MS2 gives a sheet of SnPtS4 (C2/m) (3 layers) a calculated energy gap of 1.2 eV.
GGA-PBE gives vacancy-ordered double perovskite Cs2TeI6 (1 1 1) (6.7 Å thick film) a γ_surf of 0.0 J m-2.
DFT-LDA predicts that HfZrNbN3 (0 1 0) (Imm2) (6.7 Å thick film) (remark: doubtful: it includes the strain energy of another functional's geometry) has a γ_surf of 1.9 J m-2.
PBE+D3(BJ) gives Sb substituting for Si in 3C-SiC (F-43m) (1 in 16) a calculated maximum gap around the Fermi energy of 1.368 eV and a calculated E_LUMO − E_HOMO of 0.000 eV. In the lab, undoped SiC (F-43m) shows a band gap of 2.3 eV.
r2SCAN+rVV10 gives a sheet of SnSe2 an electron affinity (EA) of 5.4 eV.
r²SCAN predicts that a sheet of TiSn2S3Se3 (remark: doubtful) has an ionization potential of 6.3 eV.
GGA-PBEsol gives ordered Ga0.2Al0.8Sb (11-20) (R3m) (6.5 Å thick film) (remark: doubtful) a vacuum work function of 4.9 eV.
MACE-MPA-0 (machine-learned potential) predicts that a Cd dopant on an In site (Cd_In) (site 2 of 3) in Th3In5 (Cmcm) (sublattice concentration 1/20) has a substitutional energy of 0.4 eV.
DFT-LDA gives the (11-20) surface of MnZnS2 (P3m1) (3.8 Å film) (remark: not the ground state; doubtful: it includes the strain energy of another functional's geometry) a γ_surf of 0.6 J m-2.
HSE predicts that Al3Sb2P (1 0 0) (Cmc2_1) (12.5 Å thick film) has an ionization potential of 5.6 eV.
PW91 gives NbP (1 1 0) (I4_1md) (5.9 Å thick film) a vacuum work function of 3.9 eV.
PET-MAD-S 1.6 (machine-learned potential) gives ordered Ge0.5Si0.5O2 (0 1 0) (Cmmm) (12.3 Å thick film) a γ_surf of 1.2 J m-2.
MACE-MPA-0 (machine-learned potential) gives Ag2PdO2 (Immm) (remark: doubtful: it relaxed to a cell whose proportions differ from the given one's by over 8%) a V/N of 14 Å³ per atom. In experiments on it, the volume is 13.56 Å³/atom (diffraction).
vdW-DF-cx predicts that a 2D sheet of 2H-TaS2 (4 monolayers) has an average DOS within approximately ±0.2 eV of the Fermi level of 0.759 states/eV per atom.
HSE gives a S dopant on an O site (S_O) (next to 1 Hf, 1 Ti and 1 Zr) in Hf2ZrTiO8 (C222) (sublattice concentration 1/32) a calculated maximum gap around the Fermi energy of 3.685 eV and a calculated E_LUMO − E_HOMO of 3.685 eV.
RPBE+D3(BJ) predicts that a sheet of InS (P63/mmc) (4 layers) has an electron affinity (EA) of 4.8 eV.
PET-OMat-S (machine-learned potential) predicts that OsNi3B4 (Pm) has a bulk modulus K of 274 GPa.
GGA-PBE gives LiCrSi2O6 pyroxene (C2/c) a maximum site-projected spin moment of 2.352 μ_B. In the lab, LiCrSi2O6 (monoclinic pyroxene, low-temperature, P21/c) shows an ordered moment of 2.06 μB (powder, for Cr, neutron diffraction).
GGA-PBEsol gives a (111) surface slab of Fe3Ni (approx. thickness 8 Å, Pt instead of the outermost Fe) a net spin moment of 1.3 μB per atom.
GGA-PBEsol gives the (010) surface of AlB2P2As (Imm2) (6.9 Å film) a γ_surf of 1.1 J m-2.
r2SCAN+rVV10 predicts that the (11-20) surface of SnCSi (P3m1) (3.6 Å film) has a γ_surf of 1.4 J m-2.
PET-OMat-S (machine-learned potential) predicts that a neutral Br vacancy in KSn2AsBr2 (P-6m2) (24-atom cell, from the pure elements) has a formation energy E_f of 2.1 eV.
r²SCAN gives the (110) surface of ZrTaC2 (P4/mmm) (4.6 Å film) (remark: doubtful: it includes the strain energy of another functional's geometry) a γ_surf of 1.7 J m-2.
GGA-PBE gives an Al dopant on a Si site (Al_Si) in MgHfSi2O7 (C2) (sublattice concentration 1/6) a substitutional energy of 2.2 eV.